According to PW91, the (11-20) ZnSnAsSb surface (No. 160) (6.4 Å thick layer) (remark: doubtful: it includes the strain energy of another functional's geometry) has a surface energy γ of 0.49 J/m².
At the GGA-PBE level, Fe2Ni3 (No. 12) shows a unit-cell parameter a of 8.311 angstrom, a cell parameter along the b axis of 2.513 angstrom, a c lattice constant of 6.195 angstrom, a mass density of 8.502 g/cm^3, a mean nearest-neighbour (NN) spacing of 2.496 angstrom and a conventional unit cell angle β of 119.7 degrees.
According to SCAN, a (11-20) film of TaN (about 10 Å thick, with Mo for the outermost Ta) has a work function Φ of 4.57 eV.
At the Stillinger-Weber (force field) level, Hg5S2Se2Te (Imm2) shows a Voigt–Reuss–Hill shear modulus of 18.34 GPa, an E_Hill of 49.43 GPa, a ν (Hill average) of 0.348, a v_L (polycrystal) of 3.121 km s⁻¹, a transverse acoustic velocity v_T in polycrystalline form of 1.508 km s⁻¹ and a Debye temperature from elastic constants of 166.5 K.
According to PW91, NiGe (R-3m) has a DOS within ~0.2 eV of E_F of 0.655 states/eV per atom and a mean Fermi velocity ⟨v_F⟩ of 4.375 10⁵ m/s.
According to revPBE, the (001) strontium disilicide surface (No. 212) (9.7 Å thick layer) has a computed VBM–CBM gap of 0.00 eV. In experiments on bulk SrSi2 (P4132), the band gap is 0.04 eV (infrared optical conductivity).
According to SevenNet-l3i5 (machine-learned potential), CePt2Si2 (P4/nmm) has a cell volume per atom of 17.9 A^3/atom.
According to MACE-MPA-0 (machine-learned potential), a neutral gallium vacancy defect in GaAlSb2 (No. 160) (relative to the pure elements, supercell of 28 atoms) has a ΔE_f of 1.59 eV.
According to PBE+D3(BJ), GaAsP2 (No. 8) has a cell volume per atom of 19.0 A^3/atom.
At the PBE+D3(BJ) level, a bismuth substitutional on selenium (next to 3 Sn) in TiSnSe4 (No. 164) (dopant: Bi, 6.25%) shows a unit-cell parameter a of 3.656 angstrom, a c lattice constant of 12.09 angstrom, an average bond length at the dopant site (3 nearest neighbors) of 3.081 angstrom and a volumetric strain based on volume per atom of 0.994 %.
At the r²SCAN level, a vanadium substitutional on hafnium (next to 4 N and 2 O) in Hf5N5O2 (No. 12) (on 1 of 15 sublattice sites) shows a DOS within ~0.4 eV of E_F of 0.120 states/eV per atom, a spin polarisation near the Fermi level of 36.65 %, a net spin magnetic moment per cell of 2.346 Bohr magnetons and a largest on-site spin moment of 1.658 Bohr magnetons.
According to PBE+D3(BJ), a chlorine substitutional on sulfur (next to 3 W) in WMoS4 (No. 187) (on 1 of 16 sublattice sites) (remark: doubtful) has a net spin magnetic moment per cell of 0.129 Bohr magnetons and a largest on-site spin moment of 0.029 Bohr magnetons.
At the rigid-ion Morse (force field) level, the (100) surface of GeSiO4 (P-421m) (6.5 Å film) shows a surface energy γ of 1.90 J/m².
According to GGA-PBE, FeNi (P-6m2) has a heat of formation of 0.01 eV per atom.
According to r²SCAN, the (10-10) WMoN2 surface (No. 164) (7.3 Å thick layer) has a DOS within ~0.2 eV of E_F of 0.357 states/eV per atom.
At the GGA-PBEsol level, the (11-20) surface of Sn2GeSi (R3m) (8.6 Å film, hydrogen-capped) shows an electron affinity χ of 3.57 eV.
According to vdW-DF-C09, a neutral titanium vacancy defect in ZrTiS4 (No. 164) (relative to the pure elements, supercell of 24 atoms) has a ΔE_f of 7.50 eV.
At the HSE03 level, Al2Se3 (Cc) shows a computed width of the largest electronic gap close to E_F of 2.680 eV and a computed highest occupied to lowest unoccupied eigenvalue gap of 2.680 eV. In experiments on it, the band gap is 3.1 eV.
According to r2SCAN+D4, InGa5Te6 (Cm) has a computed minimum vertical band gap of 1.024 eV.
At the r2SCAN+D3(BJ)-ATM level, the (001) surface of ThGeO4 (I41/a) (14.3 Å film) shows a surface energy γ of 1.21 J/m².
According to PET-OMat-S (machine-learned potential), Zr2TiNiSi4 (No. 6) has a K_0 of 132 GPa.
According to GGA-PBEsol, FeCo4 (C2/m) has a unit-cell parameter a of 8.142 angstrom, a cell parameter along the b axis of 2.463 angstrom, a c lattice constant of 6.032 angstrom, a mass density of 9.176 g/cm^3, a mean nearest-neighbour (NN) spacing of 2.432 angstrom and a conventional unit cell angle β of 119.3 degrees.
At the GGA-PBEsol level, HgZnSeTe (No. 160) (remark: without LO-TO splitting) shows a highest Γ-point phonon frequency of 207 cm^-1.
At the PBEsol+D3(BJ) level, a sheet of In4Se3S (Cm) (1 layer) (remark: doubtful) shows an ionization energy of 6.15 eV.
According to SevenNet-l3i5 (machine-learned potential), a 2D slab of In3Ga3Se4S2 has a ΔE_mix vs. isostructural 2D In3Se2S and 2D Ga3Se2S of 16.66 meV per atom.
According to optB88-vdW, the (11-20) surface of rhombohedral Bi (R-3m) (11.5 Å film) (remark: doubtful: it includes the strain energy of another functional's geometry) has a surface energy γ of 0.53 J/m². Measurements on Bi (phase not stated) find a mean surface energy of 0.5 J/m² (513 K).
At the GGA-PBE level, the (11-20) surface of HfWC (P3m1) (7.8 Å film) shows a DOS within ~0.2 eV of E_F of 0.706 states/eV per atom.
At the DFT-LDA level, the (001) surface of HfWO4 (P21/c) (5.1 Å film) shows a mean nearest-neighbour (NN) spacing of 1.912 angstrom, a z_max − z_min of the slab's atomic positions of 4.233 angstrom and a minimum nearest-neighbour distance of 1.832 angstrom.
According to MS2, B20 PtAl (P213) (remark: doubtful) has a DOS within ~0.2 eV of E_F of 0.180 states/eV per atom.
At the r²SCAN level, chalcopyrite CdSiAs2 (I-42d) shows a unit-cell parameter a of 5.926 angstrom and a c lattice constant of 10.93 angstrom. Experimentally, CdSiAs2 (I-42d) has a = 5.884, c = 10.882 Å (chalcopyrite, 298 K).
According to HSE03, a tantalum substitutional on tungsten in WMoO6 (No. 99) (on 1 of 4 sublattice sites) (remark: doubtful: the cells may be in different spin or electronic states, so their differences needn't come from the stated change) has a computed width of the largest electronic gap close to E_F of 0.705 eV.
According to GGA-PBEsol, a neutral tellurium vacancy defect in Cd4S2SeTe (No. 160) (relative to the pure elements, supercell of 32 atoms) has a ΔE_f of 1.87 eV.